Simulation summary

PtAgIr3 [R3m] was studied in r2SCAN+rVV10, where its density of electronic states g(E) within roughly 0.2 eV on either side of the Fermi level equals 1.143 states/eV per atom. AlCu [R-3m, #166] was studied in r2SCAN, where its density of electronic states g(E) within roughly 0.2 eV on either side of the Fermi level equals 0.311 states/eV per atom. Within PBEsol, Fe4MnPd5 [P2/m, #10] (on the lattice of MnFe4Ni5) is found to have a density of electronic states g(E) within roughly 0.2 eV on either side of the Fermi level of 0.944 states/eV per atom, an electron spin polarization in an energy window around EF of 22.05 % and a maximum site-projected spin moment of 2.484 μ_B. Within r2SCAN, Co2Fe3Ni [Cmmm, #65] is found to have a density of electronic states g(E) within roughly 0.2 eV on either side of the Fermi level of 0.826 states/eV per atom, an electron spin polarization in an energy window around EF of -67.50 % and a maximum site-projected spin moment of 3.055 μ_B. Ag3Zn3Ge2 [Pmm2] (+2.4% biaxial strain in the (001) plane, other dimensions held) was studied in PBE+D3, where its density of electronic states g(E) within roughly 0.2 eV on either side of the Fermi level equals 0.350 states/eV per atom. AuNiSn2 [P-6m2, #187] (-3.6% biaxial strain in the (0001) plane) was studied in SCAN, where its density of electronic states g(E) within roughly 0.2 eV on either side of the Fermi level equals 0.322 states/eV per atom, its E_strained − E_unstrained equals 32.08 meV/atom and its mean in-plane stress σ∥ (positive = tensile) equals -7.094 GPa. Within PBEsol, Mn2NiS2Se [P3m1] (-1% biaxial strain in the (11-20) plane) (remark: doubtful) is found to have a density of electronic states g(E) within roughly 0.2 eV on either side of the Fermi level of 0.551 states/eV per atom, an electron spin polarization in an energy window around EF of 23.50 %, a maximum site-projected spin moment of 3.684 μ_B, an E_strained − E_unstrained of 1.682 meV/atom and a mean in-plane stress σ∥ (positive = tensile) of -1.593 GPa. Within RPBE+SOC, HfN2Ta [P-6m2, #187] (+1.5% uniaxial strain along [0001], other dimensions held) is found to have a density of electronic states g(E) within roughly 0.2 eV on either side of the Fermi level of 0.304 states/eV per atom and an average Fermi velocity of 4.947 10⁵ m/s. CoCu2Ni3Sn2 [Pm, #6] (+2.4% biaxial strain in the (010) plane, other dimensions held) was studied in PBEsol, where its density of electronic states g(E) within roughly 0.2 eV on either side of the Fermi level equals 0.767 states/eV per atom, its electron spin polarization in an energy window around EF equals -20.06 %, its E_strained − E_unstrained equals 15.64 meV/atom and its mean in-plane stress σ∥ (positive = tensile) equals 7.721 GPa. Al2NTe [R-3m, #166] was studied in PBE, where its density of electronic states g(E) within roughly 0.2 eV on either side of the Fermi level equals 0.317 states/eV per atom and its average Fermi velocity equals 7.785 10⁵ m/s. H2TiZr [Pmmm, #47] was studied in PBEsol, where its density of electronic states g(E) within roughly 0.2 eV on either side of the Fermi level equals 0.575 states/eV per atom and its average Fermi velocity equals 2.908 10⁵ m/s. Within PBE, FeMn2Sn [Fm-3m] is found to have a density of electronic states g(E) within roughly 0.2 eV on either side of the Fermi level of 0.539 states/eV per atom, an average Fermi velocity of 3.882 10⁵ m/s, an electron spin polarization in an energy window around EF of 17.72 % and a maximum site-projected spin moment of 2.935 μ_B. Within PBE, GeTe [P63/mmc] (remark: doubtful) is found to have a density of electronic states g(E) within roughly 0.2 eV on either side of the Fermi level of 0.120 states/eV per atom. Within PBE, Ge2Sn3 [R-3m] (remark: doubtful) is found to have a density of electronic states g(E) within roughly 0.2 eV on either side of the Fermi level of 0.082 states/eV per atom. Within WC, BFeNi [Fmmm, #69] is found to have a density of electronic states g(E) within roughly 0.2 eV on either side of the Fermi level of 0.812 states/eV per atom, an electron spin polarization in an energy window around EF of -12.63 % and a maximum site-projected spin moment of 1.779 μ_B. Within PBEsol, Ge4Ni2PdPt [Pm, #6] (+2% biaxial strain in the (001) plane, other dimensions held) is found to have a density of electronic states g(E) within roughly 0.2 eV on either side of the Fermi level of 0.293 states/eV per atom, an E_strained − E_unstrained of 11.72 meV/atom and a mean in-plane stress σ∥ (positive = tensile) of 6.306 GPa. CuHg2Zr [F-43m, #216] (+3% biaxial strain in the (001) plane, other dimensions held) was studied in r2SCAN, where its density of electronic states g(E) within roughly 0.2 eV on either side of the Fermi level equals 0.421 states/eV per atom, its average Fermi velocity equals 5.666 10⁵ m/s, its E_strained − E_unstrained equals 21.82 meV/atom and its mean in-plane stress σ∥ (positive = tensile) equals 5.965 GPa. Within WC, body-centered cubic Ni is found to have a density of electronic states g(E) within roughly 0.2 eV on either side of the Fermi level of 1.715 states/eV per atom, an average Fermi velocity of 2.588 10⁵ m/s, an electron spin polarization in an energy window around EF of -67.51 % and a maximum site-projected spin moment of 0.595 μ_B. Experiment gives Ni (Fm-3m) an ordered moment of 0.62 μB (for Ni, neutron scattering). Within PBEsol, GeNi2Pt2Si3 [Pm, #6] (+1.5% uniaxial strain along [010], other dimensions held) is found to have a density of electronic states g(E) within roughly 0.2 eV on either side of the Fermi level of 0.245 states/eV per atom, an E_strained − E_unstrained of 2.347 meV/atom and a uniaxial stress (tension positive) of 3.572 GPa. Within optB88-vdW, Hf3SSe4Te [P3m1, #156] is found to have a density of electronic states g(E) within roughly 0.2 eV on either side of the Fermi level of 0.144 states/eV per atom. Within PBEsol, Mn2O5Sr2 [P4/mmm, #123] (spins ferromagnetic) is found to have a density of electronic states g(E) within roughly 0.2 eV on either side of the Fermi level of 0.120 states/eV per atom, an electron spin polarization in an energy window around EF of 42.21 % and a maximum site-projected spin moment of 2.760 μ_B. As measured, Mn2O5Sr2 (Pbam) has an ordered moment of 3.44 μB (for Mn, 20 K, neutron powder diffraction). MoTi [Cmmm, #65] (-0.5% uniaxial strain along [010]) was studied in PW91+SOC, where its density of electronic states g(E) within roughly 0.2 eV on either side of the Fermi level equals 1.225 states/eV per atom and its average Fermi velocity equals 4.305 10⁵ m/s. Ga2LaMn [P4/mmm, #123] (-1.2% biaxial strain in the (001) plane) was studied in PBEsol, where its density of electronic states g(E) within roughly 0.2 eV on either side of the Fermi level equals 0.894 states/eV per atom, its electron spin polarization in an energy window around EF equals -40.83 %, its maximum site-projected spin moment equals 3.053 μ_B, its E_strained − E_unstrained equals 1.933 meV/atom and its mean in-plane stress σ∥ (positive = tensile) equals -1.025 GPa. fct FePt (+1% biaxial strain in the (001) plane) was studied in r2SCAN, where its density of electronic states g(E) within roughly 0.2 eV on either side of the Fermi level equals 0.649 states/eV per atom, its average Fermi velocity equals 5.015 10⁵ m/s, its electron spin polarization in an energy window around EF equals -60.47 %, its maximum site-projected spin moment equals 3.274 μ_B, its E_strained − E_unstrained equals 2.056 meV/atom and its mean in-plane stress σ∥ (positive = tensile) equals 2.776 GPa. In experiments on FePt (P4/mmm), the ordered moment is 2.8 μB (for Fe, by neutron diffraction, on a bulk sample).